La3CuN (space group P4/mmm) was studied in LDA (remark: doubtful), where its DOS near E<sub>F</sub> (about ±0.2 eV) equals 0.741 states/eV per atom.

monoclinic GaAlSSe<sub>2</sub> (space group #9) (-3% isotropic strain within the (001) plane) was studied in PET-MAD-S 1.6 (machine-learned potential), where its lowest zone-centre optic mode frequency (negative when imaginary) equals 66.31 1/cm.

Li2Ni4As3P (space group Amm2) was studied in PBEsol, where its mean atomic volume equals 14.4 Å³/atom.

rhombohedral beryllium zinc selenide BeZnSe<sub>2</sub> (space group #166) was studied in HSE06, where its lowest zone-centre optic mode frequency (negative when imaginary) equals -129.5 1/cm.

Within r2SCAN+D3(BJ), rhombohedral Sb<sub>2</sub>Se<sub>2</sub>Te (space group #160) is found to have a unit cell dimension a of 4.113 Å, a unit-cell parameter c of 29.53 Å, a calculated density of 6.092 g cm⁻³, a mean nearest-neighbour (NN) spacing of 2.903 Å, a shortest Se–neighbor distance in the first coordination shell of 2.811 Å and a maximum first-shell bond length around selenium of 3.014 Å. In the lab, it shows a = 4.112, c = 29.495 Å (diffraction).

hexagonal K<sub>2</sub>SeS (space group #186) ((0001) biaxial strain, ε<sub>∥</sub> = +4.5%, ε<sub>⊥</sub> = 0) was studied in MACE-MPA-0 (machine-learned potential), where its energy difference ΔE with respect to the unstrained lattice equals 17.79 meV per atom and its ⟨σ<sub>∥</sub>⟩ (tension positive) equals 1.736 GPa.

Within HSE06, tetragonal Co-Ni-Ga compound CoNi<sub>2</sub>Ga<sub>3</sub> (space group #123) (at p = 2 GPa) is found to have a DOS near E<sub>F</sub> (about ±0.2 eV) of 0.239 states/eV per atom.

trigonal Mo<sub>2</sub>S<sub>2</sub>SeTe (space group #156) was studied in r2SCAN+rVV10 (remark: without LO-TO splitting), where its highest phonon wavenumber at q = 0 (without LO–TO splitting) equals 386 1/cm.